Simulation summary

Task: estimate the hybrid DFT (HSE06) result for ScAgSn in Amm2.
Answer: average volume per atom 21.0 Å3/atom
Experiment gives ScAgSn (P-62m) a volume of 20.94 Å³/atom (293 K, diffraction).

Q: What does DFT-PBEsol give for LaLuCu2O4 in P-3m1?
A: The average volume per atom is 16.1 Å3/atom.

Task: estimate the DFT-PBEsol result for fluorite-type LaH2 in Fm-3m (+2% biaxial strain in the (110) plane).
Answer: average volume per atom 15.0 Å3/atom
Measurements on unstrained LaH2 (Fm-3m) find a volume of 15.00 Å³/atom (diffraction).

Q: What does hybrid DFT (HSE06) give for MgHfPd₂ in Fm3̄m (+2% (111) biaxial strain)?
A: The average volume per atom is 17.4 Å3/atom.

Q: What does DFT-PBEsol give for CuAu-ordered CuInS₂ in P4̄m2 (-0.5% (001) biaxial strain)?
A: The average volume per atom is 20.7 Å3/atom.
In experiments on unstrained CuInS2 (I-42d), the volume is 21.20 Å³/atom (diffraction).

Task: estimate the PET-MAD-S 1.6 (machine-learned potential) result for MgZr₃ in I4/mmm (-1.5% (001) biaxial strain).
Answer: average volume per atom 22.7 Å3/atom

Task: estimate the PET-OMat-S (machine-learned potential) result for Sb₃GaN₂As₂ in Cmm2.
Answer: average volume per atom 22.2 Å3/atom

Q: What does PET-OMat-S (machine-learned potential) give for Ag₂InGaTe₄ in I4̄ (4 GPa)?
A: The average volume per atom is 30.6 Å3/atom.